Computed values

| compound | space group | system | experiment | method | result |
|---|---|---|---|---|---|
| orthorhombic barium disilicide | - | -0.75% biaxial strain in the (010) plane | BaSi2 (Pnma): a = 8.92, b = 6.75, c = 11.57 Å (diffraction, on the paper's own axes); unstrained BaSi2 (orthorhombic BaSi2 type, Pnma): density 3.68 g/cm³ | DFT-r2SCAN | lattice constant a 8.974 Å; lattice constant b 6.783 Å; lattice constant c 11.51 Å; density 3.670 g/cm³; mean distance to the nearest neighbour 2.725 Å; shortest distance from Si to its first shell of neighbours 2.381 Å |
| Ta4C3P | R-3m | - | - | DFT (LDA) | volume 12.0 Å³ per atom |